According to DFT (PBE), V₂Ba₃O₇ in I4/mmm (constrained to the Ba₃Zr₂O₇ lattice) has a magnetization M of 0.17 Bohr magnetons per atom. According to SevenNet-l3i5 (machine-learned potential), SnTiPb₂O₆ in Pmm2 has a volume of 13.8 Å3/atom. According to DFT (LDA), HgSnSeTe in R3m has a θD from elastic constants of 167.6 K. According to DFT (PBEsol), Cu2SiO4 in Fd-3m has a crystallographic density Dx of 5.473 g/cm^3, a mean NN distance of 1.784 Å, a cell length a of 8.103 Å and an average Cu-site bond length (6 nearest neighbors) of 2.078 Å. At the DFT (PBEsol) level, VTi₂HfO₈ in Pmmm (remark: doubtful: the average over energy may be far from the value at the Fermi level itself, and can even change the other way) shows a DOS near EF (about ±0.4 eV) of 0.255 states/eV per atom. At the DFT (PBEsol) level, Fe₂S₃ (ferric sulfide) in R-3c (remark: doubtful) shows a DOS near EF (about ±0.2 eV) of 0.367 states/eV per atom. According to hybrid DFT (HSE06), NaAgSe in P4/nmm (-1.5% biaxial strain in the (001) plane) has a calculated electronic band gap of 1.09 eV. According to WC, NaMg14Ta in P-6m2 (remark: doubtful: it includes the strain energy of another functional's geometry) has a formation energy per atom of 0.13 eV/atom. According to PET-MAD-S 1.6 (machine-learned potential), MgSrS₂ in R-3m has a minimum optical phonon frequency ω_min at the Γ point (imaginary modes negative) of 136.5 cm^-1. According to DFT (PBEsol), Hf2Zr4CB5 in P3m1 has a DOS near EF (about ±0.4 eV) of 0.510 states/eV per atom. At the DFT (LDA) level, Mg2CdZnS4 in Pm shows a harmonic average of the effective mass of holes over crystal directions of 0.427 m_e. According to DFT (r2SCAN), RuBaO₂S in P4/mmm has a calculated electronic band gap of 0.00 eV. According to PET-OMat-S (machine-learned potential), Ni₂Co₃Si₁₀ in C2/m (uniaxial strain ∥ [100]: -1%) has a strain energy of 0.702 meV/atom and a uniaxial tensile stress (negative in compression) of -1.775 GPa. According to DFT (PBE), PtNiGeSi in Pm (+3% biaxial strain in the (100) plane) has a DOS near EF (about ±0.2 eV) of 0.311 states/eV per atom, a strain energy of 16.10 meV/atom and an average in-plane stress (σxx + σyy)/2 (tensile > 0) of 5.101 GPa. At the revPBE+D3(BJ) level, NaInO₂ (sodium indate) in R-3m (uniaxial strain ∥ [11-20]: -2%) (remark: doubtful) shows a harmonic average of the effective mass of holes over crystal directions of 1.493 m_e. In the lab, unstrained Fe2P (P-62m) shows an ordered moment of 0.92 μB (single crystal, for Fe, 77 K, polarized neutron diffraction at liquid-nitrogen temperature). At the DFT (PBE) level, Fe₂P (diiron phosphide) in Fm-3m (constrained to the Ir₂P lattice) shows a DOS near EF (about ±0.2 eV) of 1.634 states/eV per atom, a Fermi-surface average of vF of 2.058 10⁵ m/s, a spin polarization near the Fermi level of -66.02 % and a largest local magnetic moment (spin contribution) of 1.450 Bohr magnetons. According to MACE-MPA-0 (machine-learned potential), ordered Mg₀.₅Hg₀.₅Se₅ in C2/m (remark: doubtful: it includes the strain energy of another functional's geometry) has a formation energy per atom of -0.01 eV/atom. According to DFT (LDA), TaSbO5 in Pmmm has a harmonic average of the effective mass of holes over crystal directions of 1.426 m_e. At the DFT (PBEsol) level, ZrTiO4 in Cmmm (+3% shear strain between [100] and [010]) shows a mean NN distance of 1.987 Å, a shortest Ti–neighbor distance in the first coordination shell of 1.957 Å and a maximum first-shell Ti–neighbour separation r_max of 1.993 Å. Experimentally, Zr (P63/mmc) has a volume of 23.28 Å³/atom (diffraction). According to revTPSS, hcp zirconium has a volume of 22.9 Å3/atom. According to DFT (PBE), BaMnPd2 in P4/mmm has a volume of 21.4 Å3/atom. At the DFT (LDA) level, AlGa₂InSb₄ in Pm shows a minimum optical phonon frequency ω_min at the Γ point (imaginary modes negative) of 33.06 cm^-1. According to PET-MAD-S 1.6 (machine-learned potential), InGaNAs in P3m1 has an isotropic shear modulus μ (Hill approximation) of 20.99 GPa, a polycrystalline Young's modulus (Hill) of 57.79 GPa, a stiffness matrix element C11 of 83.88 GPa, a stiffness matrix element C12 of 61.18 GPa, a stiffness matrix element C13 of 71.33 GPa and a stiffness matrix element C33 of 180.3 GPa. Experimentally, Cu (Fm-3m) has a volume of 11.81 Å³/atom (diffraction). At the PBE+D3 level, fcc copper shows a volume of 11.3 Å3/atom.